Compound  Symmetry  experiment  Method  Cell volume per atom [Å3/atom]
NaVO3·H2O  Pna21  -  r2SCAN  11
BaRh2B2  Fddd  BaRh2B2 (I4/mmm): volume = 17.24 Å³/atom (diffraction)  r2SCAN  16
K8(O2)(PO4)2  C2/m  -  r2SCAN  17
Cs2BaH4  I-42d  -  r2SCAN  24
LiTiBi  P4/nmm  -  r2SCAN+rVV10  22
Th2PbN  P4/nmm  -  r2SCAN  26
ThS2 (thorium disulphide)  Fm-3m  ThS2 (Pnma): volume = 22.25 Å³/atom (diffraction)  r2SCAN+rVV10  25
SmZnPO  R-3m  -  r2SCAN  17
Y3ThP4  C2/m  -  r2SCAN  24
Mg2Zr5C3N3  R3m  -  r2SCAN  13
IrAuBe2  Fm-3m  -  PBE  12
Hf4CS  P63/mmc  -  r2SCAN  18